Calculated properties

1T-HfS2 (P-3m1), sheet, 2 layers | DFT-LDA | electron affinity (EA) 5.5 eV
ordered TaAs0.5P0.5(100) slab (#44), thickness t = 8.4 Å | PET-OMat-S (machine-learned potential) | specific surface energy 2.3 J m-2
LaMn2Ge2 (#139), neutral vacant germanium site, simulation box of 25 atoms | SCAN | mean density of states in a window of roughly ±0.4 eV centred on EF 0.686 states/eV per atom | spin polarization around the Fermi energy -24.34 % | total spin magnetic moment of the cell 36.39 μB | highest spin moment of any atom 3.768 μB
CoFe (#166) | PET-OMat-S (machine-learned potential) | cell volume per atom 11 Å^3/atom; vs measured: CoFe (Pm-3m): volume = 11.66 Å³/atom (diffraction)
ordered Zr0.5Ti0.5Si2(010) slab (#38), thickness t = 7.2 Å | DFT (PBE) | electron work function 4.3 eV
YInB2N4(010) slab (#8), thickness t = 4.3 Å | HSE06@PBE | E_vac − E_VBM 4.9 eV
LaAuSb2 (#129), yttrium incorporated on the lanthanum sublattice, doped with 12.5% yttrium | DFT-LDA | lattice parameter a 4.387 Å | unit-cell parameter c 10.21 Å | mean distance between the dopant and its 12 nearest neighbours 3.269 Å | change in cell volume per atom -0.994 %
Rh2SbSe8 (#2) | PET-OMAD-S (machine-learned potential) | G_VRH 31.09 GPa | aggregate Young's modulus Y (VRH) 78.87 GPa | maximum zone-centre phonon frequency ω_max of the modelled cell 224.8 cm-1 | Poisson's ratio (Hill) 0.268 | longitudinal wave speed cL in a polycrystal 3.776 km/s | polycrystalline transverse sound velocity 2.124 km/s
wurtzite GaAs(10-10) slab, thickness t = 13.8 Å | PBE+D3(BJ) | E_vac − E_VBM 4.9 eV; vs measured: GaAs (phase not stated): ionisation energy = 5.47 eV (photothreshold)
BaSnS2(010) slab (#14), thickness t = 18.7 Å | HSE06@PBE | E_vac − E_VBM 4.3 eV
Na2PtO2 (#71), neutral vacant sodium site, -1.2% biaxial strain in the (001) plane, 35-atom supercell | DFT (PBE) | mean outward displacement of first-shell atoms from the defect site 0.104 Å | largest displacement magnitude among host-lattice atoms 0.238 Å
Ti2TaCo6Al3 (Pmm2) | DFT (PBEsol) | lattice parameter a 3.353 Å | lattice parameter b 3.900 Å | unit-cell parameter c 11.37 Å | theoretical density 7.945 g/cm³ | mean NN distance 2.470 Å | average distance between Ti and its 12 nearest neighbours 2.596 Å
In2AlPSb2 (#44) | DFT (PBEsol) | cell volume per atom 29 Å^3/atom
In(110) slab (#229), thickness t = 10.5 Å | DFT-LDA | electron work function 3.8 eV; vs measured: In (I4/mmm): work function = 4.12 eV
FeS (#129), neutral vacant sulfur site, Fe-rich environment, 32 atoms per supercell | vdW-DF-cx (remark: doubtful: it includes the strain energy of another functional's geometry) | ΔEf 3.2 eV
PdSn4(001) slab (#68), thickness t = 9.6 Å | DFT (PBEsol) | mean density of states in a window of roughly ±0.2 eV centred on EF 0.505 states/eV per atom
columbite-type SnO2(100) slab, thickness t = 7.2 Å | HSE06 hybrid DFT | calculated minimum direct band gap 2.629 eV; vs measured: SnO2 (Pbcn): band gap = 3.79 eV (film, (100) face, optical transmittance)
TaWMo2 (Fm-3m), (110) surface, 6.8 Å film | PET-OMAD-S (machine-learned potential) | specific surface energy 3.2 J m-2
NbW(010) slab (#67), thickness t = 6.9 Å | DFT (PBEsol) | electron work function 4.4 eV
cubic SrTiO3 | DFT-LDA | bulk modulus B 204 GPa; vs measured: bulk modulus = 176 GPa
BaPtP (#198), neutral vacant platinum site, 24-atom supercell, elemental reference states | r2SCAN meta-GGA | ΔEf 1.9 eV
ordered Hf0.5Ti0.5NBr0.5Cl0.5 (#6) | optB88-vdW (remark: doubtful) | CBM effective mass 0.54 m0
HfVO4 (#65) | DFT (PBEsol) | cell volume per atom 11 Å^3/atom
ScCu2GaO4 (P-3m1), neutral Ga-on-Sc antisite, 32-atom cell, from the pure elements | DFT (PBEsol) | ΔEf 4.3 eV